Simulation summary

ordered Al1.5Ga0.5O3 in Cm, Vac_O (q = 0) center (site 2 of 6), 30-atom cell by HSEsol -> calculated largest spacing between adjacent energy levels near the Fermi level 4.193 eV, calculated ε(lowest unoccupied) − ε(highest occupied) 4.193 eV [measured: Al1.5Ga0.5O3 (alloy, R-3c): band gap = 7.88 eV (film, XPS energy-loss onset)]
In3Ga2N2As3 in Cm by MACE-MPA-0 (machine-learned potential) -> compression modulus 68 GPa
FeTaN2 in P-6m2, (11-20) surface plane, 5.9 Å film by DFT (PBE) -> surface energy per unit area 1.39 J m⁻²
RhCoAl2 in P4/mmm, Al_Rh (q = 0) center, 32-atom cell by r2SCAN meta-GGA -> average outward displacement of the defect's nearest neighbors 0.016 angstrom, maximum host-atom displacement Δr_max 0.073 angstrom
ordered Sn0.5Si0.5O2 in C222_1, (110) surface plane, 15.3 Å film by RPBE -> electron affinity χ 5.35 eV
Ni in Fm-3m, (111) surface plane, 12.0 Å film by DFT (PBEsol) -> mean nearest-neighbour distance 2.434 angstrom, vertical distance between the film's topmost and bottommost nuclei 9.940 angstrom, minimum atomic pair distance r_min 2.427 angstrom
ZnSnSb2, (110) thin film, about 9 Å thick, with As for the outermost Sb by DFT (PBE) -> calculated minimum direct band gap 0.597 eV
Pb4SnSe5 in R-3m, (11-20) surface plane, 6.6 Å film by PET-OMAD-S (machine-learned potential) -> surface energy per unit area 0.56 J m⁻²
VPBr in P3m1 by PBE+D3(BJ) -> lattice parameter a 3.359 angstrom, c-axis lattice parameter 5.775 angstrom, crystallographic density D_x 4.761 g/cm^3, mean nearest-neighbour distance 2.427 angstrom, average layer spacing d_avg 5.775 angstrom
TlSe-type TlInS2, (100) surface plane, 11.6 Å film by HSE06@PBE -> ionization potential (IP) 6.39 eV
wurtzite CdSe in P63mc by SevenNet-l3i5 (machine-learned potential) -> formation energy per atom -0.62 eV/atom [measured: formation enthalpy = -32.6 kcal/mol (300 K)]
ordered HfSi0.5Ge1.5N4 in Cm by DFT (PBEsol) -> formation energy referenced to the R3m phases of HfGe2N4 and HfSi2N4 -2.206 meV/atom
K3SbSe4 in R3c by DFT (PBE) -> CBM effective mass 0.69 mₑ
D023 TiAl3 by r2SCAN meta-GGA -> mean atomic volume 15.5 Å³ per atom
RuCoNi in P3m1, (11-20) surface, 3.8 Å film by DFT (PBEsol) -> WF 4.52 eV
Fe2CoNiB2 in Fmm2, (110) surface plane, 3.5 Å film by DFT-LDA -> electronic density of states near the Fermi level (within about 0.2 eV) 0.971 states/eV per atom, spin polarization near E_F -47.90 %